Calculated properties

Formula	Symmetry	Theory	Remark	Volume [Å³/atom]	lab value
BeZnSe2	P-4m2	GGA-PBEsol	-	19.5	-
scheelite-type calcium molybdate	-	r²SCAN	-	13.0	volume = 12.99 Å³/atom (298 K, diffraction)
AlIrTaLi	F-43m	GGA-PBEsol	-	14.2	-
BiOsBa₂O₆	R-3	HSE	not the ground state	15.3	-